Calculated properties

Calculations on Y₃NiAlSe₇ (P6₃, No. 173) with r²SCAN yield a largest atom-resolved magnetic moment of 1.33 μB, a saturation magnetisation μ_0M_s of 0.00 T and an E(lowest non-FM order) − E(FM) of -29 meV per magnetic atom.
Calculations on Zr₃Co (Cmcm, No. 63) with r²SCAN yield a largest atom-resolved magnetic moment of 0.86 μB, a saturation magnetisation μ_0M_s of 0.00 T, a magnitude of the spin polarization at the Fermi level of 0.00 % and an E(lowest non-FM order) − E(FM) of -14 meV per magnetic atom.
With r²SCAN, we obtain for TiFeNi₆ (P4/mmm, No. 123) a largest atom-resolved magnetic moment of 3.30 μB, a saturation magnetisation μ_0M_s of 0.69 T, a magnitude of the spin polarization at the Fermi level of 69 % and an E(lowest non-FM order) − E(FM) of 109 meV per magnetic atom.
With r²SCAN, we obtain for Mn₂Pd₅Zn (Pbam, No. 55) a largest atom-resolved magnetic moment of 4.14 μB, a saturation magnetisation μ_0M_s of 0.90 T, a magnitude of the spin polarization at the Fermi level of 8 % and an E(lowest non-FM order) − E(FM) of 45 meV per magnetic atom.
As measured, NaFeO2 (R-3m) has a saturation moment per atom of 1.25 μB (in a saturating field, pulsed-field magnetization to 25 T). As measured, NaFeO2 (β, Pna21) has an ordered moment of 4.2 μB (for Fe, 290 K). Calculations on O3-sodium ferrite with r2SCAN+U yield a largest atom-resolved magnetic moment of 4.03 μB, a saturation magnetisation μ_0M_s of 0.00 T and an E(lowest non-FM order) − E(FM) of -1 meV per magnetic atom.
With r²SCAN, we obtain for FeGaAl (Pmmm) a largest atom-resolved magnetic moment of 1.92 μB, a saturation magnetisation μ_0M_s of 0.00 T, a magnitude of the spin polarization at the Fermi level of 0.00 % and an E(lowest non-FM order) − E(FM) of -83 meV per magnetic atom.
With r²SCAN, we obtain for Sm₂FeGe₄ (Amm2, No. 38) (remark: 4f moments left out) a largest atom-resolved magnetic moment of 2.21 μB, a saturation magnetisation μ_0M_s of 0.00 T, a magnitude of the spin polarization at the Fermi level of 0.00 % and an E(lowest non-FM order) − E(FM) of -63 meV per magnetic atom.
Calculations on CuMnGaSe3 (I-42d) with r2SCAN+rVV10 yield a largest atom-resolved magnetic moment of 4.19 μB, a saturation magnetisation μ_0M_s of 0.00 T and an E(lowest non-FM order) − E(FM) of -95 meV per magnetic atom.